First-principles data

[GGA-PBEsol] CuAu-I-type PdMn: volume per atom = 13.9 Å³/atom [lab value: volume 14.84 Å³/atom (diffraction)]
[MS-B86bl] theta-alumina, -1.5% uniaxial strain along [010]: volume per atom = 9.5 Å³/atom [lab value: unstrained Al2O3 (C2/m): volume 9.37 Å³/atom (diffraction)]